Computed values

## Bi₄Ga₂Se₉ in No. 12
r²SCAN+rVV10 results
static dielectric constant: 26

## LiAlBr₄ in No. 63
DFT (LDA) results
static dielectric constant: 7

## TbScO₃ in No. 62
DFT (r2SCAN) results
static dielectric constant: 25
experimental value: TbScO3 (amorphous): static permittivity 26 (thin film on Si, EOT plots)

## Ra2CaCl6 in P-62m
r²SCAN+rVV10 results
static dielectric constant: 10

## RbBiS₂ in No. 166
r²SCAN+rVV10 results
static dielectric constant: 42

## Sm₃(BO₃)S₃ in No. 2
r²SCAN+rVV10 results
static dielectric constant: 15

## delta-AlO(OH) in No. 31
DFT (r2SCAN) results
static dielectric constant: 9

## CsAgBr₂ in No. 63
DFT (r2SCAN) results
static dielectric constant: 9

## LiSrAlH₆ in No. 216
DFT (r2SCAN) results
static dielectric constant: 10

## B₂O₃ in No. 145
r²SCAN+rVV10 results
static dielectric constant: 3
experimental value: B2O3 (amorphous): static permittivity 3.2 (trace sodium oxide impurity)

## NaSnCl₃ in No. 62
r²SCAN+rVV10 results
static dielectric constant: 13

## SmTaO4 in C2/c
DFT (r2SCAN) results
static dielectric constant: 19

## La₃CuGeS₇ in No. 173
DFT (r2SCAN) results
static dielectric constant: 15

## TlI-type TlBr
r²SCAN+rVV10 results
static dielectric constant: 20
experimental value: TlBr (Pm-3m): static permittivity 30.6 (290 K)

## Cs₂NaBAs₂ in No. 71
r²SCAN+rVV10 results
static dielectric constant: 9

## ordered Rb₀.₅Na₀.₅MgF₃ in No. 25
DFT (r2SCAN) results
static dielectric constant: 13

## alpha-LiIO₃
DFT (r2SCAN) results
static dielectric constant: 8
experimental value: static permittivity 6.6 (for longitudinal-wave transducer element)

## InSb₂S₄I in No. 12
r²SCAN+rVV10 results
static dielectric constant: 50

## ScCl₃ in No. 71
DFT (r2SCAN) results
static dielectric constant: 11

## SrAcAlO₄ in No. 12
DFT (r2SCAN) results
static dielectric constant: 18

## La₂O₂(CN₂) in No. 164
DFT (r2SCAN) results
static dielectric constant: 13

## sodalite-type Li₄Ga₃Si₃O₁₂Cl
r²SCAN+rVV10 results
static dielectric constant: 5

## TlF in No. 63
r²SCAN+rVV10 results
static dielectric constant: 22

## Na₄GeO₄ in No. 2
DFT (r2SCAN) results
static dielectric constant: 6